First-principles data

Calculations on FMn2P (R-3m, No. 166) with PBEsol (remark: not the ground state) yield a volume of 13.3 Å³/atom.

With optB88-vdW, we obtain for infinite-layer FeO2Sr (P4/mmm, No. 123) (↑↓↑↓ spin stacking of (001) planes) a volume of 13.6 Å³/atom. As measured, FeO2Sr (P4/mmm) has a volume of 13.84 Å³/atom (diffraction).

Calculations on ZrMo3N4 (P-3m1) (P3m1 order with 12% unlike pairs) with r2SCAN yield a volume of 10.5 Å³/atom.

With PBE, we obtain for O9SnSr3Ti2 (P4/mmm, No. 123) (+1.5% equibiaxial strain in (001)) a volume of 13.1 Å³/atom.

With PBEsol, we obtain for filled skutterudite LaP12Ru4 (uniaxial strain ε = -1% along [001]) a volume of 15.2 Å³/atom.

Calculations on AlGa2InP4 (Cm, No. 8) with PBEsol yield a volume of 21.4 Å³/atom.

With PBE, we obtain for NiAs-type nickel monoantimonide a volume of 17.7 Å³/atom. In experiments on NiSb (P63/mmc), the volume is 17.28 Å³/atom (diffraction).

With PBE, we obtain for SnGe (P63/mmc) (at 4 GPa) a volume of 23.2 Å³/atom.

Calculations on AlBN2 (Pmmn, No. 59) (at 1.5 gigapascals) with rev-vdW-DF2 yield a volume of 9.2 Å³/atom.

Calculations on AlCu2Ni (P2/m, No. 10) with LDA yield a volume of 11.3 Å³/atom.

Calculations on V2S5 (I4/mmm) with PET-OMAD-S (machine-learned potential) yield a volume of 28.2 Å³/atom.

With r2SCAN, we obtain for Ge2NbSi2Ti3 (Pmmm, No. 47) a volume of 15.6 Å³/atom.

With LDA, we obtain for Cd3O6Sn2Zn (P4mm, No. 99) a volume of 15.0 Å³/atom.

With PBEsol, we obtain for InGaAlP3 (Imm2) (+3% biaxial strain in the (001) plane) a volume of 22.5 Å³/atom.

With PET-MAD-S 1.6 (machine-learned potential), we obtain for ordered Hf0.2Zr0.8N (R-3m, No. 166) (uniaxial strain ε = +1.5% along [0001]) a volume of 12.1 Å³/atom.

With GFN1-xTB (tight binding), we obtain for beta1-trinickel silicide a volume of 12.7 Å³/atom.

With PET-OMat-S (machine-learned potential), we obtain for Ga3O6Sc (Cm, No. 8) (+1.6% equibiaxial strain in (001)) a volume of 11.8 Å³/atom.

Calculations on nickel tungsten oxide (P2/c, No. 13) (spin polarisation off) with r2SCAN yield a volume of 10.3 Å³/atom. In the lab, NiWO4 (P2/c) shows a volume of 10.65 Å³/atom (diffraction).

Calculations on CoFeNi (I4mm, No. 107) with PBE yield a volume of 11.2 Å³/atom.

With rev-vdW-DF2, we obtain for Pt4S3Se4Te (Pm, No. 6) a volume of 21.5 Å³/atom.

With PBEsol, we obtain for ZrS2 (P42/nmc) a volume of 20.0 Å³/atom.

With CHGNet 0.3.0 (machine-learned potential), we obtain for PdPt3 (Cmmm, No. 65) (uniaxial strain ε = +0.5% along [100]) a volume of 15.6 Å³/atom.

With LDA, we obtain for nickel (face-centered cubic starting structure) a volume of 10.1 Å³/atom. Experimentally, it has a volume of 10.94 Å³/atom (diffraction).

Calculations on body-centered cubic elemental tantalum with AM05 yield a volume of 17.6 Å³/atom. In the lab, it shows a volume of 18.01 Å³/atom (diffraction).

Calculations on B3Ru2 (P63/mmc, No. 194) (+0.5% equibiaxial strain in (0001)) with PBEsol yield a volume of 9.3 Å³/atom. Experimentally, unstrained B3Ru2 (P63/mmc) has a volume of 9.36 Å³/atom (diffraction).

Calculations on Ge2Pt6Si (P-6, No. 174) (-1.6% equibiaxial strain in (11-20)) with r2SCAN yield a volume of 15.2 Å³/atom.

With PET-OMat-S (machine-learned potential), we obtain for Br6CsCu2Li (I-4m2, No. 119) (at 1.5 gigapascals) a volume of 27.6 Å³/atom.

With GFN1-xTB (tight binding), we obtain for ordered WS0.5Se1.5 (P-6m2, No. 187) (uniaxial strain ε = -3% along [11-20]) a volume of 17.9 Å³/atom.

With MACE-MPA-0 (machine-learned potential), we obtain for PtSi2Zr (Pmn21, No. 31) (+1.2% equibiaxial strain in (001)) a volume of 15.9 Å³/atom.

With PBEsol, we obtain for Al6C10Hf3V3 (P-3m1, No. 164) a volume of 10.9 Å³/atom.

With PBE+D3(BJ), we obtain for ZnNSe3 (C2/m) a volume of 19.5 Å³/atom.

With r2SCAN, we obtain for alpha-zirconium a volume of 23.4 Å³/atom. In the lab, Zr (P63/mmc) shows a volume of 23.28 Å³/atom (diffraction).